Simulation summary

Calculations on hexagonal HfSSe (P63mc) (+1.5% uniaxial deformation along [1-100], cell otherwise fixed) with rSCAN yield a computed minimum direct band gap of 1.801 eV.
Calculations on AsOF (P21) (+0.5% biaxial strain in the (010) plane) with AK13 yield a computed minimum direct band gap of 5.361 eV.
With HSE06+D3(BJ), we obtain for orthorhombic C2H10N2S5 (P21212) a computed minimum direct band gap of 2.213 eV and a directional harmonic mean hole mass ⟨1/mh*⟩⁻¹ of 3.296 m_0.
Calculations on HfMo2Se8 (P-3m1) with DFT-PBEsol yield a computed minimum direct band gap of 0.460 eV.
Measurements on unstrained ZnTe (zincblende, F-43m) find a band gap of 2.3 eV. With M05, we obtain for hexagonal ZnTe (P6422) (-1.2% equibiaxial strain in (11-20)) a computed minimum direct band gap of 1.928 eV.
Calculations on tetragonal BeCd3S4 (I-42m) with DFT-HSE06 yield a computed minimum direct band gap of 2.723 eV and a directional harmonic mean hole mass ⟨1/mh*⟩⁻¹ of 0.437 m_0.
In the lab, Zn5In2S8 (P3m1) shows a band gap of 2.88 eV (powder, diffuse reflectance). Calculations on tetragonal Zn5In2S8 (I-4m2) with PBEsol0 yield a computed minimum direct band gap of 3.177 eV.
Calculations on trigonal ScCsSe2O8 (P-3m1) with DFT-HSE06 yield a computed minimum direct band gap of 5.811 eV and a median of the optical transition energies of 12.09 eV.
Calculations on triclinic Li4SiGeS6 (P1) with GW (G₀W₀@r²SCAN) yield a computed minimum direct band gap of 4.825 eV.
Calculations on rhombohedral MgLa2SnO6 (R-3) with DFT-HSE06 yield a computed minimum direct band gap of 6.076 eV.
With GLLB-SC, we obtain for monoclinic Ag4Cd2SiGeS8 (Pm) (+2% equibiaxial strain in (001)) a computed minimum direct band gap of 2.031 eV.
As measured, unstrained ZnS (4H, P63mc) has a band gap of 3.85 eV. With GW (G₀W₀@r²SCAN), we obtain for 4H-ZnS (P63mc) (-0.5% equibiaxial strain in (11-20)) a computed minimum direct band gap of 3.547 eV and a median of the optical transition energies of 7.698 eV.
Calculations on orthorhombic CdHg2S2Se (Cmc21) (3 GPa) with DFT-HSE06 yield a computed minimum direct band gap of 0.912 eV.
With DFT-HSE06, we obtain for Cs2PdS2 (Immm) (on the lattice of Cs2PdSe2) a computed minimum direct band gap of 2.437 eV.
Experimentally, unstrained SnTe (NaCl type, Fm-3m) has a band gap of 0.18 eV (300 K). With DFT-HSE06, we obtain for orthorhombic SnTe (Pnma) (+2.4% biaxial strain parallel to (100), zero out-of-plane strain) a computed minimum direct band gap of 1.020 eV.
With evGW@r²SCAN, we obtain for In3GaPAs3 (Cm) (-1% biaxial strain in the (001) plane) a computed minimum direct band gap of 0.722 eV.
Calculations on Ba4Te3S (Pm-3m) with HSE06@PBE yield a computed minimum direct band gap of 2.387 eV.
Calculations on hexagonal MgAl2P2 (P63/mmc) with DFT-HSE06 yield a computed minimum direct band gap of 2.207 eV.
Calculations on monoclinic Cd3Mg3SSe5 (Cm) with DFT-HSE06 yield a computed minimum direct band gap of 2.517 eV.
With r²SCANh, we obtain for tetragonal AgHg2GaTe4 (I-4) a computed minimum direct band gap of 0.522 eV.
Calculations on Ag5Se2Cl (C2/m) (+2.4% biaxial strain in the (001) plane) with DFT-HSE06 yield a computed minimum direct band gap of 2.154 eV, a directional harmonic mean hole mass ⟨1/mh*⟩⁻¹ of 0.635 m_0, an E_strained − E_unstrained of 4.945 meV per atom and an average in-plane stress (tensile positive) of 1.529 GPa.
With DFT-HSE06, we obtain for PtSnSe3 (C2/m) (on the lattice of PdSnSe3) a computed minimum direct band gap of 1.594 eV.
With DFT-HSE06, we obtain for hexagonal Rb2KAs (P63/mmc) (+0.5% equibiaxial strain in (0001)) a computed minimum direct band gap of 0.583 eV, an E_strained − E_unstrained of 0.152 meV per atom and an average in-plane stress (tensile positive) of 0.154 GPa.
With HISS, we obtain for trigonal CaPb2S3 (P-3m1) (in the CaSn2S3 lattice) a computed minimum direct band gap of 1.780 eV, a modulus of rigidity (Hill average) of 38.86 GPa, an E_VRH of 99.02 GPa, a C11 of 119.8 GPa, a C12 of 40.54 GPa and a C13 of 56.83 GPa.
Calculations on cubic UNiCu4 (F-43m) with DFT-HSE06 yield a computed minimum direct band gap of 0.614 eV.
With HSE06+D3, we obtain for trigonal Al6Se5S (P3m1) a computed minimum direct band gap of 3.174 eV and a directional harmonic mean hole mass ⟨1/mh*⟩⁻¹ of 0.584 m_0.
As measured, Bi2S3 (Pnma) has a smallest direct gap of 1.7 eV (electrodeposited film). Calculations on Bi2S3 (Pccn) with DFT-HSE06 yield a computed minimum direct band gap of 2.411 eV.
Calculations on monoclinic RbHSe (P21/m) with DFT-HSE06 yield a computed minimum direct band gap of 3.604 eV, a directional harmonic mean hole mass ⟨1/mh*⟩⁻¹ of 0.965 m_0, a modulus of rigidity (Hill average) of 4.53 GPa, an E_VRH of 11.92 GPa, a Poisson's ratio νH in the Hill approximation of 0.316 and a longitudinal sound velocity vl (polycrystalline) of 2.354 km/s.
Calculations on monoclinic MgAgAlSe3 (Cm) with GLLB-SC yield a computed minimum direct band gap of 2.321 eV.
Calculations on orthorhombic Br3F (Cmc21) (6 GPa) with GLLB-SC yield a computed minimum direct band gap of 2.615 eV.
Calculations on monoclinic Sc2GeO5 (C2/c) with DFT-HSE06 yield a computed minimum direct band gap of 6.191 eV.
Measurements on unstrained BaMoO4 (I41/a) find a band gap of 4.43 eV (Urbach fit of absorption edge). With DFT-HSE06, we obtain for tetragonal BaMoO4 (-3% equibiaxial strain in (001)) a computed minimum direct band gap of 5.798 eV, an E_strained − E_unstrained of 11.29 meV per atom and an average in-plane stress (tensile positive) of -3.566 GPa.